First-principles data

formula; space group; case; functional; remark; ΔEf [eV per atom]; observed
orthorhombic MoAg; #65; -; DFT (PBEsol); -; 0.46; -
TiGaSb; Fdd2; -; DFT-LDA; doubtful: it includes the strain energy of another functional's geometry; -0.40; -
cubic MnTe2; #205; -; SevenNet-l3i5 (machine-learned potential); -; -0.16; formation enthalpy -125 kJ/mol, or -0.431 eV per atom (at 298 K, from electromotive forces at 300–450 K)
orthorhombic ordered Zr0.5Ti1.5VN3; #25; -; PET-MAD-S 1.6 (machine-learned potential); -; -1.68; -
cubic Pb2LaNbO6; #225; -; DFT (PBE); -; -2.06; -
trigonal Lu2Ge2O5; #164; -; MACE-MPA-0 (machine-learned potential); doubtful: it includes the strain energy of another functional's geometry; -2.34; -
trigonal ZrTi2N3; #164; P3m1-type order, 17% pairs of dissimilar atoms; PET-OMat-S (machine-learned potential); -; -1.75; -
L10 MnGa; -; -; r2SCAN+rVV10; -; -0.24; -
tetragonal ordered Si0.5Ge0.5; #119; -; DFT-LDA; -; 0.30; -
Pb2ZrRuO6; Fm-3m; -; r2SCAN meta-GGA; -; -1.91; -
SnSrTa2O6; P4/mmm; -; MACE-MPA-0 (machine-learned potential); -; -2.60; -
monoclinic Ge6SeTe5; #8; -; r2SCAN meta-GGA; -; -0.05; -
TeSeO6; Pmma; -; DFT (PBEsol); doubtful: it includes the strain energy of another functional's geometry; -0.26; -
tetragonal K2HgSnBr6; #123; -; MACE-MPA-0 (machine-learned potential); -; -1.18; -
Y6MnCoSn; Immm; -; DFT (PBE); -; -0.25; -
hexagonal Li2AgP; #194; -; MACE-MPA-0 (machine-learned potential); -; -0.50; -
trigonal NbWSTe3; #156; -; DFT-LDA; doubtful: it includes the strain energy of another functional's geometry; -0.42; -
rhombohedral ordered YSc0.5In0.5N2; #160; -; PET-OMat-S+D3(BJ) (machine-learned potential); -; -1.44; -
trigonal WNbS3Se; #156; -; r2SCAN+rVV10; doubtful: it includes the strain energy of another functional's geometry; -0.98; -
rhombohedral PbCdSiTe4; #160; -; rev-vdW-DF2; -; -0.14; -
Ta2N; P-31m; -; DFT (PBEsol); -; -1.07; formation enthalpy -270.7 kJ/mol (298.15 K, combustion bomb calorimetry)
hexagonal TaSiC2; #186; -; DFT (PBEsol); doubtful: it includes the strain energy of another functional's geometry; 0.10; -
rhombohedral ordered Cd0.4Zn0.6Te; #160; -; SevenNet-l3i5+D3(BJ) (machine-learned potential); -; -0.37; -
trigonal Ti3V3C4; #156; -; DFT-LDA; -; -0.57; -